We ran B3LYP on c-Zr₃N₄ and found that its V/N is 11 Å3/atom. Experimentally, Zr3N4 (I-43d) has a volume of 10.94 Å³/atom (diffraction).
We ran DFT-PBE on AlB2-type MnB₂ in P6/mmm and found that its V/N is 8 Å3/atom. In the lab, it shows a volume of 7.92 Å³/atom (diffraction).
We ran DFT (LDA) on B₆P in R-3m and found that its lattice parameter along the a axis is 5.928 Å and its lattice parameter c is 11.695 Å. In the lab, it shows a = 5.989, c = 11.859 Å (powder X-ray diffraction).
When Ba2YCu4O8 in Cmmm is calculated with DFT-HSE06, the bulk modulus B_0 is 112 GPa. In the lab, Ba2YCu4O8 (Cmmm) shows a bulk modulus of 106 GPa (Birch equation fit to low-pressure data, with B'=39, neutron diffraction under pressure).